Simulation summary

Nb4W2AuHg (Pmma) by DFT (r2SCAN) => V/N 17.6 Å3/atom
Ba2LaPd4Y (P2/c, monoclinic), (010) surface plane by RPBE => H adsorption energy (RPBE) -0.29 eV, O adsorption energy (RPBE) -0.71 eV, RPBE adsorption energy of H relative to that of O 0.42 eV
Hf2TiW3 (P63/mmc, hexagonal), (0001) surface plane by DFT (r2SCAN) => E_surf 2.88 J m-2
Ce4O9Sr3 (C2/m, monoclinic) by DFT (r2SCAN) => mass per unit volume 5.95 g cm⁻³, energy relative to competing phases 33 meV/atom, crystal binding energy relative to isolated atoms 6.30 eV/atom
AsC3Zr4 (P63/mmc, hexagonal) by DFT (r2SCAN) => V/N 14.7 Å3/atom
AuPd3 (P63/mmc, hexagonal) by DFT (r2SCAN) => mass per unit volume 13.72 g cm⁻³, energy relative to competing phases 24 meV/atom, crystal binding energy relative to isolated atoms 3.96 eV/atom, density of states at the Fermi level 1.04 per eV per atom
Ta2ReB2 (Pmmn), (111) surface by RPBE => N adsorption energy (RPBE) -1.63 eV
AlBr6Y (P-1, triclinic) by a calculation of Ce³⁺'s light (r2SCAN+U ΔSCF and a learned potential's force constants) => bandwidth of each component of the Ce³⁺ emission doublet at room temperature 376 meV
Mg4O9Sb2 (P-3c1, trigonal) by hybrid DFT (HSE06) => net magnetization 0.00 Bohr magnetons per atom
MgIn2Ti(BO3)4 (P-1) by hybrid DFT (HSE06) => calculated E_gap 4.16 eV
N2O3Zr3 (Cmcm, orthorhombic) by DD-r2SCANH with spin-orbit coupling => offset of the lowest direct gap above the band gap computed with DD-r²SCANH 0.14 eV
Ba2O6SrTe (R-3, rhombohedral), (10-11) surface plane by DFT (r2SCAN) => E_surf 1.08 J m-2
CsAcO2 (P63/mmc) by r2SCAN+rVV10 => B_0 66 GPa
BiPb2Sr (P4/mmm, tetragonal) by r2SCAN+rVV10 => net magnetization 0.00 Bohr magnetons per atom
Al2MgPt2 (I4/mmm, tetragonal), (112) surface plane by DFT-PBEsol => E_surf 1.30 J m-2
Ca2GeO4 (Pbca, orthorhombic) by DFT (r2SCAN) => mass per unit volume 4.41 g cm⁻³, energy relative to competing phases 95 meV/atom, crystal binding energy relative to isolated atoms 5.48 eV/atom [experiment: Ca2GeO4 (α): density 3.62 g/cm³]
Pt2AgAu3 (Cmcm), (001) surface, slab: large by DFT (r2SCAN) => E_ad of O using r²SCAN 1.40 eV, DFT-r2SCAN OH adsorption energy 0.52 eV, E_ads(O) − E_ads(OH) (r²SCAN) 0.88 eV
Ba24In15P32Sb (P1, triclinic) by DFT (r2SCAN) => mass per unit volume 4.63 g cm⁻³, energy relative to competing phases 22 meV/atom, crystal binding energy relative to isolated atoms 3.72 eV/atom
NaCl-type BrLi, (100) surface plane by r2SCAN+rVV10 => E_vac − E_VBM 6.91 eV
H3Ni4 (I4/mmm, tetragonal), (112) surface plane by DFT (r2SCAN) => E_surf 1.53 J m-2
GeS2 (Ibam, orthorhombic) by hybrid DFT (HSE06) => calculated direct band gap 3.13 eV
CaO6RuSrY (Pc, monoclinic) by hybrid DFT (HSE06) => calculated E_gap 2.81 eV
SrPd (Fm-3m) by r2SCAN+rVV10 => mass per unit volume 5.63 g cm⁻³, energy relative to competing phases 203 meV/atom, crystal binding energy relative to isolated atoms 3.57 eV/atom, density of states at the Fermi level 0.04 per eV per atom
1T-CS2Ta2 (P-3m1, trigonal) by hybrid DFT (HSE06) => calculated E_gap 0.00 eV
CdF5Pm (P-1, triclinic) by r2SCAN+rVV10 (remark: 4f moments left out) => net magnetization 0.00 Bohr magnetons per atom
AlClO (Pmmn, orthorhombic) by hybrid DFT (HSE06) => calculated direct band gap 7.61 eV
Co5Nb (P4/mmm, tetragonal), (001) surface plane by DFT (r2SCAN) => E_surf 2.44 J m-2
Ti5O7 (C2/m) by DFT (r2SCAN) => net magnetization 0.00 Bohr magnetons per atom
Zr6CO2 (P-31m) by DFT (r2SCAN) => V/N 16.2 Å3/atom
BeI32In8Sr3 (Cm, monoclinic) by optB86b-vdW => V/N 43.6 Å3/atom
Ba8Ca7GdMo8NO47Sr8 (P1, triclinic) by HSE06, on the structure from r2SCAN => optical dielectric constant 4.17
CoF2 (Fm-3m, cubic) by r2SCAN+U => V/N 10.3 Å3/atom [experiment: CoF2 (P42/mnm): volume 11.68 Å³/atom (diffraction)]